Calculated properties

revPBE gives VFe7B4 (Cmm2) a magnetic moment per atom of 0.82 μB/atom. r2SCAN+SOC gives ordered TiSe0.5S0.5 (Imm2) (biaxially strained by +0.75% in the (100) plane) an average Fermi velocity of 2.313 10⁵ m/s. r²SCAN gives a 2D sheet of SnTe2 a valence band maximum below the vacuum level of 5.41 eV. Stillinger-Weber (force field) gives Zn4SSe2Te (Cm) a Hill shear modulus of 33.48 GPa, a Hill-averaged Young's modulus of 88.08 GPa, a Voigt-Reuss-Hill Poisson ratio ν_VRH of 0.315, a polycrystalline longitudinal elastic wave velocity v_l of 4.930 km/s, a S-wave velocity of the polycrystalline material of 2.560 km/s and a θ_D from the mean sound velocity of 297.7 K. r2SCAN+D3(BJ) gives In2Ga6Te3Se5 (P3m1) (at 1 GPa) a CBM effective mass of 0.12 m_e. PBE+D3(BJ) predicts that ordered MoS1.75Se0.25 (P3m1) (at a pressure of 3 GPa) has a hole effective mass m_h* harmonically averaged over directions of 0.777 m_e. r2SCAN+D4 predicts that GaIn2PAs2 (Cm) (biaxially strained by +1% in the (001) plane) has a calculated electronic band gap of 0.57 eV. r²SCAN predicts that Hf3ZrO8 (Cmmm) (remark: without LO-TO splitting) has an ω_max(Γ) of 711 cm-1. PET-OMat-S (machine-learned potential) predicts that GeSi5 (Imm2) (at 4 GPa) has a lowest zone-center optical phonon frequency (negative if imaginary) of 115.7 cm-1. PBEsol gives TiMnN (I-4m2) an electronic density of states near the Fermi level (within about 0.2 eV) of 0.541 states/eV per atom, an electron spin polarization in an energy window around E_F of -5.52 % and a highest spin magnetic moment among all atomic sites of 3.031 μB. PET-OMat-S (machine-learned potential) predicts that AuInSb2 (P3m1) (remark: without LO-TO splitting) has an ω_max(Γ) of 162 cm-1. MACE-MPA-0 (machine-learned potential) predicts that MgCdNF (P3m1) (at 1.5 GPa) has a lowest zone-center optical phonon frequency (negative if imaginary) of 68.93 cm-1. MACE-MPA-0 (machine-learned potential) predicts that Sn2SrAs2 (R-3m) (biaxially strained by -0.8% in the (0001) plane) has an average volume per atom of 28.2 A^3/atom. When unstrained Sn2SrAs2 (R-3m) is measured, the volume is 27.27 Å³/atom (diffraction). SevenNet-0 (machine-learned potential) predicts that Ti4Ru2CN (P-3m1) has a Hill shear modulus of 61.32 GPa, a Hill-averaged Young's modulus of 170.2 GPa, a C11 of 329.3 GPa, a C12 of 204.1 GPa, a C13 of 211.4 GPa and a C33 of 368.1 GPa. PBE predicts that PtIrGeSi (Pm) (biaxially strained by -0.5% in the (010) plane) has a distance from germanium to the furthest atom in its first coordination sphere of 2.944 Å and a strain component in the direction normal to (010) of 0.498 %. PBE predicts that Nb2TaNa3O9 (P-3m1) (biaxially strained by +3% in the (0001) plane) has a strain component in the direction normal to (0001) of -2.644 %. PW91 gives Sn2Cu3Ni3 (R-3m) an average volume per atom of 13.8 A^3/atom. HSE06 gives ordered In0.75Ga0.25P (P-43m) a calculated direct band gap of 1.731 eV. In the lab, In0.75Ga0.25P (P63mc) shows a band gap of 1.6 eV (nanostructure, 10 K, photoluminescence assigned to band-to-band emission). r²SCAN predicts that AlI3O9 (P6_3) has a calculated direct band gap of 4.088 eV. rev-vdW-DF2 predicts that SnCdCu2O4 (I4mm) (at a pressure of 10 GPa) has an average volume per atom of 11.4 A^3/atom. SCAN gives Ge6SeTe5 (Cm) (remark: doubtful) a hole effective mass m_h* harmonically averaged over directions of 0.144 m_e. PET-OMAD-S (machine-learned potential) predicts that hcp Rh has an average volume per atom of 13.5 A^3/atom. Experiment gives Rh (Fm-3m) a volume of 13.75 Å³/atom (diffraction). PBE predicts that SrBaSb (Imm2) has an electronic density of states near the Fermi level (within about 0.2 eV) of 0.460 states/eV per atom. PBE predicts that ZrWSeTe3 (P3m1) has a calculated electronic band gap of 0.00 eV.